First-principles data

cubic BP | HSE06+D3 (remark: without LO-TO splitting) | highest optical phonon frequency at Γ: 865 cm^-1 [lab value: highest zone-centre phonon = 794 cm⁻¹ (zinc blende, 300 K, Raman scattering)]
KAg₂SbS₄ (I4̄2m) | LAK | theoretical smallest direct gap: 1.89 eV
sodium titanium oxide (Na₂Ti₆O₁₃) (C2/m) | B3LYP | a: 15.233 Å | unit-cell edge length b: 3.731 Å | cell length c: 9.265 Å | beta: 99.05 deg
rock-salt PbTe (Fm-3m) | PBE0 | ΔE_f: -0.48 eV/atom [lab value: formation enthalpy = -68.6 kJ/mol (altaite, 298.15 K)]